At the SevenNet-0 (machine-learned potential) level, PrOCl (praseodymium oxychloride) (P4/nmm) shows a mean atomic volume of 19.4 A^3/atom. When it is measured, the volume is 18.63 Å³/atom (diffraction).
At the r2SCAN meta-GGA level, Sc3InN4 (P2/c) shows a mean atomic volume of 11.8 A^3/atom.